{"formula": "Mg2OS", "sg": "Pmmn, orthorhombic", "case": "at p = 2 GPa", "xc": "WC", "calculated lowest direct bandgap [eV]": 3.247}
{"formula": "TaZnBi", "sg": "I4/mmm", "xc": "hybrid DFT (HSE06)", "heat of formation [eV/atom]": 0.03}
{"formula": "TiGeO4", "sg": "C2/m, monoclinic", "xc": "DD-r2SCANH", "calculated lowest direct bandgap [eV]": 5.579}
{"formula": "Zr4CN", "sg": "Cmmm, orthorhombic", "case": "(010)-plane biaxial strain: +2%", "xc": "TPSS", "average DOS within approximately ±0.2 eV of the Fermi level [states/eV per atom]": 0.609, "E_strained − E_unstrained [meV per atom]": 13.79, "mean biaxial stress (tension positive) [GPa]": 6.589}
{"formula": "SrMgPd2Zn2", "sg": "P-3m1, trigonal", "xc": "PET-OMat-S (machine-learned potential)", "minimum optical phonon frequency ω_min at the Γ point (imaginary modes negative) [cm^-1]": 60.45}
{"formula": "nitrogen dioxide", "sg": "P-1, triclinic", "case": "at p = 4 GPa", "xc": "sX-LDA", "calculated energy band gap [eV]": 3.81}
{"formula": "BaSrLaRuO6", "sg": "R3, rhombohedral", "case": "under uniaxial strain of +1.5% in the [11-20] direction", "xc": "hybrid DFT (HSE06)", "remark": "not the ground state", "minimum optical phonon frequency ω_min at the Γ point (imaginary modes negative) [cm^-1]": 65.03}
{"formula": "CaCu2SiS4", "sg": "I-42m, tetragonal", "xc": "r2SCANh", "calculated energy band gap [eV]": 2.89}
{"formula": "LaTlS2", "sg": "R-3m, rhombohedral", "xc": "TPSS", "remark": "doubtful: it includes the strain energy of another functional's geometry", "heat of formation [eV/atom]": -1.55}
{"formula": "TlAgS", "sg": "P-6m2, hexagonal", "xc": "DFT-PBEsol", "mean atomic volume [A^3/atom]": 23.2}
{"formula": "Na2ThSb2", "sg": "P-3m1, trigonal", "xc": "DFT-PBEsol", "remark": "without LO-TO splitting", "highest Γ-point phonon frequency [cm^-1]": 177}
{"formula": "ZnHfN2", "sg": "I41/amd", "xc": "AM05", "mh* (harmonic average over directions) [mₑ]": 0.561, "ΔE relative to P3m1 [meV per atom]": 63.54}
{"formula": "TlGa3Al2P6", "sg": "P3m1", "xc": "HISS", "calculated lowest direct bandgap [eV]": 1.728}
{"formula": "Ba3Ti2SnO9", "sg": "P-3m1", "xc": "DFT-PBEsol", "mean atomic volume [A^3/atom]": 13.0}
{"formula": "YPt2Cu", "sg": "P4/mmm", "xc": "AM05", "average DOS within approximately ±0.2 eV of the Fermi level [states/eV per atom]": 0.159, "mean Fermi velocity ⟨vF⟩ [10⁵ m/s]": 6.719}
{"formula": "Rb2PdF3Br", "sg": "Amm2, orthorhombic", "xc": "DFT-PBEsol", "arithmetic mean of the Voigt and Reuss shear moduli [GPa]": 9.38, "Hill-averaged Young's modulus [GPa]": 24.04, "VRH Poisson's ratio": 0.282, "longitudinal wave speed cL in a polycrystal [km/s]": 2.655, "vt (polycrystal) [km/s]": 1.463, "Debye temperature from elastic constants [K]": 172.1}
{"formula": "Cs4SiGeS6", "sg": "Cm, monoclinic", "xc": "DFT-PBEsol", "heat of formation [eV/atom]": -1.10}
{"formula": "Cs2TlCl3", "sg": "Immm, orthorhombic", "case": "(001)-plane biaxial strain: +1.5%", "xc": "DFT (r2SCAN)", "remark": "without LO-TO splitting", "highest Γ-point phonon frequency [cm^-1]": 128}
{"formula": "Y2CN2O2", "sg": "P-3m1, trigonal", "case": "+6.75% shear, axes [11-20] and [1-100]", "xc": "optB88-vdW", "calculated lowest direct bandgap [eV]": 3.902}
{"formula": "silicon carbide", "sg": "Cmmm, orthorhombic", "case": "at p = 4 GPa", "xc": "vdW-DF3-opt2", "mean atomic volume [A^3/atom]": 14.0, "observed": "SiC (R3m) at ambient pressure: volume = 10.36 Å³/atom (diffraction)"}
{"formula": "magnesia", "sg": "I4/m, tetragonal", "xc": "DFT-PBEsol", "ρ [g cm⁻³]": 2.364, "mean nearest-neighbour (NN) spacing [Å]": 1.931, "unit-cell edge length a [Å]": 8.110, "lattice constant c [Å]": 3.443, "⟨dNN⟩ (Mg site, 4-fold coordination) [Å]": 1.980, "observed": "MgO (periclase, Fm-3m): density = 3.56 g/cm³ (synthetic)"}
{"formula": "cadmium metatantalate", "sg": "C2/m, monoclinic", "xc": "hybrid DFT (HSE06)", "calculated energy band gap [eV]": 5.45}
{"formula": "hexagonal close-packed aluminum", "case": "+1.2% shear, axes [1-100] and [0001]", "xc": "DFT (r2SCAN)", "minimum optical phonon frequency ω_min at the Γ point (imaginary modes negative) [cm^-1]": 162.4}
{"formula": "CdHgSTe", "sg": "Pmm2", "xc": "r2SCAN0", "calculated energy band gap [eV]": 1.46}